TiPtTe4 (space group C2/m, monoclinic) by optB88-vdW => volume 29 Å³/atom
Al2PAs (space group Pm, monoclinic) by DFT-r2SCAN => mean distance from As to its 4 nearest neighbours 2.445 Å
Bi3SbTe6, freestanding sheet by DFT-PBE => lattice constant a 4.397 Å, lattice constant b 7.629 Å, height between the outermost atoms 7.555 Å
Sn2SiGe7 (space group Cm, monoclinic), neutral tin vacancy (V(Sn)) (next to 3 Ge and 1 Si), 30-atom cell, from the pure elements by DFT-PBEsol => formation energy 2.4 eV
hcp Zr, (0001) surface plane, 10.2 Å film by WC (remark: doubtful: it includes the strain energy of another functional's geometry) => surface energy 1.8 J/m2; vs lab value: Zr (α (hcp), P63/mmc): mean surface energy 1.9 J/m²
WMoO6 (space group Pm, monoclinic), freestanding sheet, 1 layer by SCAN (remark: doubtful) => electron affinity 7.2 eV
CuPt-ordered In2AsSb, (11-20) surface plane, 8.9 Å film by DFT-PBE => ionization energy 4.6 eV
Pd (space group Fm-3m), (111) surface, 9.1 Å film by DFT-PBE => mean distance to the nearest neighbour 2.782 Å, distance between the film's outermost nuclei 6.833 Å, shortest distance between two atoms 2.778 Å
WSeTe (space group P63mc, hexagonal), freestanding sheet, 1 layer by r²SCAN+rVV10 (remark: doubtful) => electron affinity 4.1 eV
AgAl3 (space group R-3m), (010) surface, 5.8 Å film by DFT-PBEsol => density of states within about 0.2 eV of the Fermi level 0.396 states/eV per atom
diamond-cubic Ge (space group Fd-3m), (110) surface, 12.1 Å film, hydrogen-capped by DFT-PBEsol => electron affinity 3.7 eV
monoclinic Ag2CO3, (001) surface plane, 9.8 Å film by DFT-r2SCAN => electron affinity 5.0 eV
NbW3Mo3 (space group R3m, rhombohedral) by DFT-PBEsol => lattice constant a 4.467 Å, lattice constant c 19.16 Å
alpha-W, (111) surface plane, 7.3 Å film by DFT-PBE => density of states within about 0.2 eV of the Fermi level 0.940 states/eV per atom
CdGeI4 (space group Pm, monoclinic), freestanding sheet, 2 layers by DFT (LDA) => calculated band gap 1.8 eV
SiTe2 (space group I-42d, tetragonal), (110) surface plane, 20.0 Å film by DFT-PBE => calculated smallest direct gap 0.997 eV
MnNbC2 (space group P63/mmc, hexagonal) by DFT-PBEsol (remark: without LO-TO splitting) => highest zone-center phonon frequency 656 cm-1
MgBi2O6 (space group Pmn21, orthorhombic) by MACE-MPA-0 (machine-learned potential) => volume 14 Å³/atom
wurtzite AlSb (space group P63mc, hexagonal), (10-10) surface plane, 3.8 Å film by DFT-PBEsol => electron affinity 3.4 eV; vs lab value: AlSb (zincblende, F-43m): electron affinity 3.6 eV (300 K)
MoVS4 (space group P-6m2) by r²SCAN+D3(BJ) => density of states within about 0.4 eV of the Fermi level 0.168 states/eV per atom, spin polarisation near the Fermi level -56.26 %, largest spin moment on one atom 1.002 μB
AlGaO3 (space group R3c, rhombohedral) by MACE-MPA-0 (machine-learned potential) => elastic constant C44 105.6 GPa, Poisson's ratio (Hill average) 0.275, longitudinal speed of sound in a polycrystal 8.520 km/s, transverse speed of sound in a polycrystal 4.749 km/s, elastic Debye temperature 748.3 K
VGe3 (space group Pm-3n, cubic), neutral vanadium vacancy (Vac(V)), 32-atom cell, Ge-rich by DFT-PBE (remark: doubtful: it includes the strain energy of another functional's geometry) => formation energy 1.7 eV
InGaP2 (space group Pmn21) by revTPSS (remark: doubtful: it includes the strain energy of another functional's geometry) => formation energy -0.2 eV/atom
BAl2As2Sb (space group Imm2) by MACE-MPA-0 (machine-learned potential) => formation energy -0.1 eV/atom
SrCaH4 (space group Pmn21, orthorhombic) by PBE0@PBE => calculated smallest direct gap 5.619 eV
SnSi2Ge3 (space group Pmn21, orthorhombic) by DFT-PBEsol => calculated gap between filled and empty levels 0.000 eV
MoP (space group P63/mmc, hexagonal) by SCAN => density of states within about 0.4 eV of the Fermi level 0.396 states/eV per atom
FeCo5 (space group P2/m), (001) surface, 12.0 Å film by DFT-PBEsol => net magnetic moment 1.8 μB/atom
ZrPtSi (space group F-43m, cubic) by PET-OMat-S+D3(BJ) (machine-learned potential) => volume 19 Å³/atom; vs lab value: ZrPtSi (Pnma): volume 16.17 Å³/atom (295 K, diffraction)
calcite-type GaBO3 (space group R-3c), N substituting for O, 16.7% N by DFT-PBE => net spin moment of the cell 1 μB, largest spin moment on one atom 0.439 μB
Pb5S3Se2 (space group C2/m, monoclinic), neutral sulfur vacancy (V(S)) (site 1 of 2), 30-atom cell by DFT-PBEsol => calculated gap between filled and empty levels 0.178 eV
LuNbO4 (space group P2/c), (001) surface, 10.5 Å film by AM05 => electron affinity 4.0 eV